Calculated properties

SnSi7C8 in P3m1, +3% uniaxial strain along [11-20]; DFT-PBE; unit-cell edge length a: 3.165 Å; cell length c: 20.68 Å; density: 3.740 g/cm³; average nearest-neighbor distance ⟨dNN⟩: 1.906 Å; shortest center-to-vertex distance in the Sn coordination polyhedron: 2.063 Å; longest Sn bond length in the first coordination shell: 2.215 Å
V6RhCo6Ga16 in Fm-3m; DFT-PBE; unit-cell edge length a: 11.73 Å
orthorhombic In₂GaAl₄P₇ in Imm2, biaxial ε∥ = +0.5%, (001) plane; DFT-PBE; unit-cell edge length a: 3.997 Å; lattice constant b: 28.00 Å; cell length c: 5.607 Å; density: 3.304 g/cm³; average nearest-neighbor distance ⟨dNN⟩: 2.411 Å; shortest center-to-vertex distance in the In coordination polyhedron: 2.539 Å
theta-Al₂O₃, biaxial ε∥ = +2%, (001) plane; DFT-PBEsol; unit-cell edge length a: 12.04 Å; lattice constant b: 2.979 Å; cell length c: 5.587 Å; density: 3.486 g/cm³; average nearest-neighbor distance ⟨dNN⟩: 1.801 Å; shortest center-to-vertex distance in the O coordination polyhedron: 1.763 Å [experiment: Al2O3 (C2/m): a = 11.854, b = 2.904, c = 5.622 Å (neutron powder diffraction, on the paper's own axes); unstrained Al2O3 (θ, C2/m): density 3.56 g/cm³ (293 K)]
stannite-type Cu₂HgSiTe₄; DFT-PBEsol; unit-cell edge length a: 6.101 Å; cell length c: 11.77 Å; density: 6.568 g/cm³; average nearest-neighbor distance ⟨dNN⟩: 2.580 Å; shortest center-to-vertex distance in the Hg coordination polyhedron: 2.826 Å; longest Hg bond length in the first coordination shell: 2.826 Å [experiment: a = 6.095 Å (tetragonal), density 6.551 g/cm³ (stannite, 300 K, X-ray)]
orthorhombic GaB₃N₂As₂ in Pmm2, at p = 4 GPa; rVV10; unit-cell edge length a: 3.171 Å; lattice constant b: 6.152 Å; cell length c: 5.502 Å; density: 4.332 g/cm³; average nearest-neighbor distance ⟨dNN⟩: 1.634 Å; shortest center-to-vertex distance in the As coordination polyhedron: 1.888 Å
tetragonal TiNb₃Co₄ in P4/mmm, biaxial ε∥ = -2%, (001) plane; DFT-PBE; unit-cell edge length a: 5.997 Å; cell length c: 3.122 Å; density: 8.317 g/cm³; average nearest-neighbor distance ⟨dNN⟩: 2.607 Å; shortest center-to-vertex distance in the Nb coordination polyhedron: 2.634 Å; longest Nb bond length in the first coordination shell: 3.122 Å
CuAl2-type CrSb₂ in I4/mcm, magnetic ordering: ferromagnetic; DFT-PBE; unit-cell edge length a: 6.545 Å; cell length c: 5.773 Å; density: 7.939 g/cm³; average nearest-neighbor distance ⟨dNN⟩: 2.854 Å [experiment: CrSb2 (loellingite, Pnnm): density 7.24 g/cm³]
monoclinic Mo₃ReS₅Se₃ in Cm, biaxial ε∥ = +2.4%, (100) plane; PBE+D3(BJ); unit-cell edge length a: 25.06 Å; lattice constant b: 3.249 Å; cell length c: 5.646 Å; density: 6.459 g/cm³; average nearest-neighbor distance ⟨dNN⟩: 2.434 Å; shortest center-to-vertex distance in the Mo coordination polyhedron: 2.403 Å
LiCl in P63mc; DFT-PBEsol; unit-cell edge length a: 3.882 Å; cell length c: 6.167 Å; density: 1.749 g/cm³; average nearest-neighbor distance ⟨dNN⟩: 2.355 Å; shortest center-to-vertex distance in the Cl coordination polyhedron: 2.355 Å; longest Cl bond length in the first coordination shell: 2.361 Å [experiment: LiCl (Fm-3m): density 2.07 g/cm³ (theoretical density); LiCl (P63mc): a = 3.852, c = 6.118 Å (film, 223 K, powder X-ray diffraction)]
monoclinic GeSiN₂O in Cm, +3% strain applied along the [010] axis; DFT-PBE; unit-cell edge length a: 5.615 Å; lattice constant b: 9.442 Å; cell length c: 5.014 Å; density: 3.617 g/cm³; average nearest-neighbor distance ⟨dNN⟩: 1.730 Å; shortest center-to-vertex distance in the O coordination polyhedron: 1.662 Å
tetragonal ordered PbHf₀.₅Ti₀.₅O₃ in I4/m, biaxial ε∥ = -0.8%, (001) plane; DFT-PBEsol; unit-cell edge length a: 5.592 Å; cell length c: 8.128 Å; density: 9.626 g/cm³; average nearest-neighbor distance ⟨dNN⟩: 2.102 Å; shortest center-to-vertex distance in the Hf coordination polyhedron: 2.057 Å; longest Hf bond length in the first coordination shell: 2.078 Å
Na4RuIrO6 in C2; DFT-PBEsol; unit-cell edge length a: 5.425 Å; lattice constant b: 9.391 Å; cell length c: 5.578 Å; density: 5.958 g/cm³; average nearest-neighbor distance ⟨dNN⟩: 2.103 Å; angle β between the conventional lattice vectors a and c: 109.3 °
orthorhombic ordered SnZr₀.₅Ti₀.₅O₃ in Amm2, biaxial ε∥ = -0.75%, (001) plane; DFT-r2SCAN; unit-cell edge length a: 7.780 Å; lattice constant b: 5.772 Å; cell length c: 6.090 Å; density: 5.738 g/cm³; average nearest-neighbor distance ⟨dNN⟩: 1.961 Å; shortest center-to-vertex distance in the Sn coordination polyhedron: 2.166 Å
KCoO2 in Cmme, +2% biaxial strain in the (110) plane; DFT-PBEsol; unit-cell edge length a: 5.410 Å; lattice constant b: 5.260 Å; cell length c: 8.045 Å; density: 3.772 g/cm³; average nearest-neighbor distance ⟨dNN⟩: 2.036 Å; shortest center-to-vertex distance in the Co coordination polyhedron: 1.742 Å [experiment: unstrained KCoO2 (tetragonal, P4/nmm): density 3.65 g/cm³ (powder, directly measured, not X-ray density)]
trigonal GePbCSn in P3m1; DFT-PBEsol; unit-cell edge length a: 3.517 Å; cell length c: 16.28 Å; density: 7.820 g/cm³; average nearest-neighbor distance ⟨dNN⟩: 2.466 Å
monoclinic FeCrSi₂ in P2₁, +3% strain applied along the [100] axis; DFT-PBEsol; unit-cell edge length a: 4.628 Å; lattice constant b: 4.416 Å; cell length c: 4.449 Å; density: 5.991 g/cm³; average nearest-neighbor distance ⟨dNN⟩: 2.282 Å; shortest center-to-vertex distance in the Si coordination polyhedron: 2.234 Å
trigonal Hf₃CN₂ in P3̄m1, -1% strain applied along the [0001] axis; DFT (LDA); unit-cell edge length a: 3.198 Å; cell length c: 7.708 Å; density: 13.99 g/cm³; average nearest-neighbor distance ⟨dNN⟩: 2.235 Å; shortest center-to-vertex distance in the N coordination polyhedron: 2.226 Å; longest N bond length in the first coordination shell: 2.279 Å
FeSi-type RuSi in P213; DFT-PBEsol; unit-cell edge length a: 4.691 Å; density: 8.311 g/cm³; average nearest-neighbor distance ⟨dNN⟩: 2.382 Å; shortest center-to-vertex distance in the Ru coordination polyhedron: 2.382 Å; longest Ru bond length in the first coordination shell: 2.874 Å [experiment: a = 4.703 Å (FeSi type), density 8.25 g/cm³ (FeSi type)]
Ba3Zr2S4Te3 in I4mm; DFT-PBE; unit-cell edge length a: 5.115 Å; cell length c: 29.68 Å; density: 4.729 g/cm³; average nearest-neighbor distance ⟨dNN⟩: 2.787 Å
monoclinic Tb₂Cr₁₇B₂ in C2/m; DFT-PBE; unit-cell edge length a: 9.881 Å; lattice constant b: 8.451 Å; cell length c: 6.623 Å; angle β between the conventional lattice vectors a and c: 97.40 °
SnS₂, 2D slab; DFT-PBE; unit-cell edge length a: 3.699 Å; average nearest-neighbor distance ⟨dNN⟩: 2.598 Å; z_max − z_min of the atomic positions: 2.957 Å
orthorhombic Pt₃Ag in Cmmm, -0.5% strain applied along the [001] axis; DFT-PBEsol; unit-cell edge length a: 5.567 Å; lattice constant b: 8.009 Å; cell length c: 2.733 Å; density: 18.89 g/cm³; average nearest-neighbor distance ⟨dNN⟩: 2.733 Å; shortest center-to-vertex distance in the Pt coordination polyhedron: 2.733 Å
monoclinic Sc₂GeSiO₇ in Cm, biaxial ε∥ = +1.6%, (010) plane; DFT-PBE; unit-cell edge length a: 6.668 Å; lattice constant b: 8.544 Å; cell length c: 4.940 Å; density: 3.662 g/cm³; average nearest-neighbor distance ⟨dNN⟩: 1.770 Å; shortest center-to-vertex distance in the Si coordination polyhedron: 1.628 Å